HgC3NH4Br2 (P-1): calculated and measured properties

### Volume
| source | value | notes |
|---|---|---|
| lab | 15.39 Å³/atom | 100 K, diffraction |
| r2SCAN+D4 | 15.43 Å³/atom | calculated |
| PET-MAD-S 1.6+D3(BJ) (machine-learned potential) | 15.19 Å³/atom | calculated |
| r2SCAN+D3(BJ) | 15.24 Å³/atom | calculated |
| r2SCAN+rVV10 | 14.89 Å³/atom | calculated |
| rVV10 | 15.28 Å³/atom | calculated |
| HSE06+D3(BJ) | 15.2 Å³/atom | calculated |